Simulation summary

GGA-PBEsol gives ScVO4(0 1 0) surface in P2/c, monoclinic (slab thickness = 15.6 Å) a surface energy γ of 0.3 J/m². HSE gives a Hg_{In} center in AuIn in P63/mmc, hexagonal (1/16 substitution) a D(E) averaged from about 0.4 eV below to about 0.4 eV above E_F of 0.364 states/eV per atom. GGA-PBEsol gives CrCo4 in I4/m, tetragonal (remark: doubtful) an average volume per atom of 10 Å^3/atom. rVV10 gives a Pb_{In} center in In2Bi2Se5 in P-3m1, trigonal (1/14 substitution) a calculated E_LUMO − E_HOMO of 0.000 eV. r²SCAN predicts that the (10-10) surface of Y6GaSb2 in P-62m (14.1 Å film) has a D(E) averaged from about 0.2 eV below to about 0.2 eV above E_F of 1.014 states/eV per atom. SevenNet-0 (machine-learned potential) predicts that a V_{Zr}× center in CsUZrTe5 in Pmma, orthorhombic (32-site supercell, all Δμ = 0 relative to the elemental phases) has a formation enthalpy of 2.4 eV. HSE12s gives HgZnS2(1 0 0) surface in Pna21, orthorhombic (slab thickness = 10.2 Å) an electron affinity (EA) of 4.2 eV. HSE predicts that TaFeGe(11-20) surface in P63mc, hexagonal (slab thickness = 8.1 Å) (remark: doubtful: it includes the strain energy of another functional's geometry) has a surface energy γ of 1.6 J/m². HSE predicts that Ga3AlP2As2 in Pm, monoclinic has a calculated width of the largest electronic gap close to E_F of 2.048 eV and a calculated E_LUMO − E_HOMO of 2.048 eV. GGA-PBEsol predicts that MgSc5Ni6 in Immm, orthorhombic has an average volume per atom of 15 Å^3/atom. HSE gives Cd3O2S(0 1 0) surface in Cc, monoclinic (slab thickness = 5.7 Å) a calculated lowest direct bandgap of 2.481 eV. PET-OMat-S (machine-learned potential) gives Ir2PdGa3 in P4/mmm, tetragonal a formation energy per atom of -0.4 eV atom⁻¹. SOGGA gives a P_{C} center in SnSi4CGe4 in I-4m2, tetragonal (1/5 substitution) (remark: doubtful: it includes the strain energy of another functional's geometry) an energy of substitution of -3.2 eV. r²SCAN gives Sc2Te(1 0 0) surface in C2/m, monoclinic (slab thickness = 22.5 Å) a calculated E_gap of 0.0 eV. GGA-PBEsol predicts that Nb8V2Mo in C2/m, monoclinic has an elastic-constant Debye temperature T_D of 286.6 K. GGA-PBEsol predicts that Pt2Zn4AlSi in P-6m2, hexagonal has an average volume per atom of 15 Å^3/atom. WC gives the (001) surface of Ti5Mo in P-1 (19.8 Å film) a vacuum work function of 3.6 eV. SevenNet-0 (machine-learned potential) gives YScCu2O2TeSe in Imm2, orthorhombic a maximum phonon frequency at Γ (simulation cell) of 532.5 cm^-1 and a formation energy referenced to the P4mm phases of YScCu2O2Se2 and YScCu2O2Te2 of 13.46 meV atom⁻¹. r²SCAN gives tetragonal CeC2 an average volume per atom of 15 Å^3/atom. Measurements on it find a volume of 16.21 Å³/atom (diffraction). AM05 gives Hf substituting for Ti in Ti2TaCo3 in P4/mmm (1 in 8) a D(E) averaged from about 0.4 eV below to about 0.4 eV above E_F of 1.070 states/eV per atom. GGA-PBEsol gives Sc2Bi in P4/nmm, tetragonal an average volume per atom of 24 Å^3/atom. vdW-DF gives CrFeCoGa(1 1 0) surface in F-43m, cubic (slab thickness = 4.0 Å) (remark: doubtful: it includes the strain energy of another functional's geometry) a surface energy γ of 1.7 J/m². GGA-PBEsol gives BaNi2SnSb in P4/nmm an average volume per atom of 21 Å^3/atom. TASK gives Sc5Ga2N7 in C2/m, monoclinic a reciprocal of the direction-averaged inverse hole effective mass of 0.444 m0.